Computed values

| compound | space group | system | theory | remark | result | experiment |
|---|---|---|---|---|---|---|
| C | Fd-3m | - | HSE06 | - | calculated bandgap energy 5.24 eV | band gap = 5.3 eV (diamond, 298 K) |
| In3STe2 | I4/mmm, no. 139 | pressurized to 6 GPa | LDA | - | calculated bandgap energy 0.00 eV | - |
| Se4SnZr | I-4, no. 82 | - | r2SCAN | - | cell length a 6.022 Å; lattice parameter c 10.90 Å; crystal density 4.420 g/cm^3; nearest-neighbor distance averaged over all atoms 2.547 Å; shortest Se–neighbor distance in the first coordination shell 2.547 Å; longest Se bond length in the first coordination shell 2.550 Å | - |
| wurtzite MgO | P63mc | at 1.5 GPa | GW (G₀W₀@PBE) | - | calculated Eg^dir 5.738 eV | MgO (rock salt, Fm-3m) at ambient pressure: band gap = 7.83 eV |
| Y2Cl3 | C2/m | +3.6% biaxial strain in the (001) plane, other dimensions held | PBE | - | me* 2.37 m_0 | - |
| orthorhombic magnesium germanium nitride | - | (001) plane strained biaxially by +2% | PBEsol | - | atomic volume 12.1 Å³/atom | - |
| ordered InSe0.25S0.75 | Pm, no. 6 | - | LDA | - | calculated Eg^dir 1.263 eV | - |
| ordered Sn0.5Ge0.5Si2N4 | Pm, no. 6 | - | PBE | - | cell length a 7.884 Å; lattice parameter b 3.033 Å; lattice parameter c 8.010 Å; crystal density 4.136 g/cm^3; nearest-neighbor distance averaged over all atoms 1.769 Å; lattice parameter β (conventional cell) 119.4 deg | - |
| Tl4TiSnF12 | P-3m1 | - | LDA | - | atomic volume 15.1 Å³/atom | - |
| ordered In0.875Al0.125As | Pmm2, no. 25 | (001) plane strained biaxially by +3% | PBEsol | - | strain energy 10.37 meV per atom; mean in-plane normal stress in the tension-positive convention 2.011 GPa | - |
| PbCdSeTe | Amm2 | at 8 GPa | PBEsol | - | cell length a 5.672 Å; lattice parameter b 5.896 Å; lattice parameter c 5.988 Å; crystal density 8.726 g/cm^3; nearest-neighbor distance averaged over all atoms 2.803 Å; shortest Pb–neighbor distance in the first coordination shell 2.849 Å | - |
| Mo2S2SeTe | P3m1 | - | PBE+D3(BJ) | - | atomic volume 19.3 Å³/atom | - |
| STeW | P-6m2, no. 187 | +3.6% axial strain along [11-20] at fixed cross-section | optB88-vdW | doubtful: it includes the strain energy of another functional's geometry | strain energy -12.23 meV per atom | - |
| ordered Ta0.5Nb0.5C | R-3m, no. 166 | - | RPBE | - | density of electronic states g(E) within roughly 0.2 eV on either side of the Fermi level 0.349 states/eV per atom; mean Fermi velocity ⟨vF⟩ 7.313 10⁵ m/s | - |
| FeLaO6Sc2 | I-42m, no. 121 | - | PBEsol | not the ground state | E_f -2.74 eV atom⁻¹ | - |
| MoSeTe | P-6m2 | - | r2SCAN+rVV10 | - | hole effective mass (harmonic mean over directions) 0.958 m_0 | - |
| BaBiHfNaO6 | P4/nmm, no. 129 | - | r2SCAN | - | crystal density 7.501 g/cm^3; nearest-neighbor distance averaged over all atoms 2.222 Å; cell length a 5.854 Å; lattice parameter c 8.317 Å | - |
| BCNb4S2 | P-3m1, no. 164 | - | SevenNet-0 (machine-learned potential) | - | frequency of the lowest Γ-point optical mode (negative values denote imaginary frequencies) -33.52 cm⁻¹ | - |
| hexagonal close-packed zirconium | - | - | PBEsol | - | density of electronic states g(E) within roughly 0.2 eV on either side of the Fermi level 1.055 states/eV per atom; isotropically averaged Drude plasma energy 4.174 eV; basal-plane Drude plasma energy ħω_p 3.998 eV; unscreened plasma frequency along c 4.507 eV; orientationally averaged ρλ figure of merit 12.30 10⁻¹⁶ Ω m²; ρ0λ within the basal plane 14.74 10⁻¹⁶ Ω m² | - |
| S4TaW | P-6m2, no. 187 | - | optB86b-vdW | - | calculated bandgap energy 0.00 eV | - |
| SnGe5N8 | R-3m | -2.4% biaxial strain in the (11-20) plane | r2SCAN | doubtful | hole effective mass (harmonic mean over directions) 1.057 m_0 | - |
| CoCuGeSi | Pm, no. 6 | - | PBE | doubtful: it includes the strain energy of another functional's geometry | E_f -0.15 eV atom⁻¹ | - |
| ordered InP0.75As0.125Sb0.125 | Cm, no. 8 | - | PET-MAD-S 1.6 (machine-learned potential) | - | Voigt–Reuss–Hill shear modulus 27.74 GPa; Young's modulus (Voigt–Reuss–Hill average) 72.16 GPa | - |
| Hf6O | P-31c, no. 163 | (0001) plane strained biaxially by +1% | r2SCAN | - | cell length a 5.606 Å; lattice parameter c 10.13 Å; crystal density 13.09 g/cm^3; nearest-neighbor distance averaged over all atoms 2.271 Å; shortest O–neighbor distance in the first coordination shell 2.271 Å; longest O bond length in the first coordination shell 2.271 Å | - |
| As2In7Sb5 | R3m, no. 160 | - | PET-OMAD-S (machine-learned potential) | - | E_f -0.09 eV atom⁻¹ | - |
| zinc tin nitride (ZnSnN2) | P-6m2, no. 187 | - | rev-vdW-DF2 | doubtful | mean Fermi velocity ⟨vF⟩ 2.818 10⁵ m/s | - |
| delta-caesium lead iodide | - | - | PET-OMat-S (machine-learned potential) | - | atomic volume 48.5 Å³/atom | volume = 47.46 Å³/atom (295 K, diffraction) |
| AsFMnZn | P3m1, no. 156 | pressurized to 6 GPa | PBEsol | - | total magnetic moment per atom 1.12 μ_B/atom | - |
| ordered Sn0.1Ge0.7Si0.2 | R3m, no. 160 | - | GFN1-xTB (tight binding) | - | frequency of the lowest Γ-point optical mode (negative values denote imaginary frequencies) 30.12 cm⁻¹ | - |
| As2Cu3Pt | P-4m2, no. 115 | +4.5% [001]/[110] shear strain | LDA | doubtful | shear stress τ 0.423 GPa | - |
| AlGa3In2N6 | Cm, no. 8 | (001) plane strained biaxially by +3% | PBEsol | - | longest Ga bond length in the first coordination shell 2.054 Å; strain component in the direction normal to (001) -2.424 % | - |
| AsBInN | P3m1, no. 156 | pressurized to 0.5 GPa | r2SCAN+rVV10 | - | density of electronic states g(E) within roughly 0.2 eV on either side of the Fermi level 0.351 states/eV per atom | - |